Calculated properties

CaMgO2 [Pmmn, #59] by DFT-r2SCAN -> calculated direct band gap 5.084 eV
anatase-type ZrO2 [I41/amd], at 12 GPa by DFT-HSE06 -> calculated direct band gap 5.923 eV; vs experiment: ZrO2 (monoclinic, P21/c) at ambient pressure: smallest direct gap 5.3 eV (electron energy loss spectroscopy)
SrPdTe [I4_1md, #109] by SOGGA11-X -> calculated direct band gap 2.519 eV
Hg4Zn2S3Se3 [P3m1, #156] by DFT-HSE06 -> calculated direct band gap 0.439 eV
WMoSe4 [Cm, #8], at p = 6 GPa by HSE06+D3 -> calculated direct band gap 1.743 eV; vs experiment: WMoSe4 (alloy, P63/mmc) at ambient pressure: smallest direct gap 1.56 eV (optical absorption at room temperature)
CsRbNaAlH6 [F-43m, #216], ε_biax = -1% in the (001) plane by SCAN -> calculated direct band gap 3.201 eV
Ge2SSeTe2 [C2], on the lattice of Sn2SSeTe2 by DFT-PBEsol -> calculated direct band gap 0.519 eV
Ca2SnGeS4 [P2/m], on the lattice of Ca2SnGeSe4 by DFT-HSE06 -> calculated direct band gap 1.911 eV
Y2S2Se [Immm, #71] by HSEsol -> calculated direct band gap 3.085 eV
KNa2P [Pmmn, #59], ε_biax = -0.75% in the (001) plane by AK13 -> calculated direct band gap 3.170 eV
In4Al3P6Sb [Cm, #8] by DFT-PBEsol -> calculated direct band gap 0.996 eV
CsH2N [Cm, #8], ε_biax = +2% in the (100) plane by DD-PBE0 -> calculated direct band gap 4.932 eV
Pb3HgSe3Te [R3m, #160] by SCAN+rVV10 -> calculated direct band gap 0.723 eV
CaAl2Te4 [I422, #97] by DFT-HSE06 -> calculated direct band gap 2.179 eV
InVO4 [Cmcm], +2.25% shear strain between [010] and [001] by evGW0@r2SCAN -> calculated direct band gap 5.968 eV
AgGaSe2 [P-4m2, #115], +0.8% uniaxial deformation along [110] by GW (G₀W₀@r2SCAN) -> calculated direct band gap 0.827 eV; vs experiment: unstrained AgGaSe2 (I-42d): band gap 1.7 eV (optical absorption edge)
Na4BrCl3 [Amm2, #38] by M05-2X -> calculated direct band gap 8.100 eV
KRbAg2O4 [Amm2, #38], at p = 10 GPa by WC -> calculated direct band gap 1.118 eV
RbCdP [P-6m2, #187], in the CsCdP lattice by HSE03 -> calculated direct band gap 0.509 eV
La2PdZnO6 [R-3, #148] by MN12-SX -> calculated direct band gap 3.741 eV
KSr2O6I [R-3, #148] by DFT-r2SCAN -> calculated direct band gap 3.934 eV
InAl5As3Bi3 [P3m1, #156] by HISS -> calculated direct band gap 0.594 eV, hole effective mass m_h* harmonically averaged over directions 0.153 m_e
Al2NP [P3m1, #156], at p = 4.5 GPa by DFT-HSE06 -> calculated direct band gap 0.225 eV
O [Cmme, #67] by HSE06+D3 -> calculated direct band gap 2.181 eV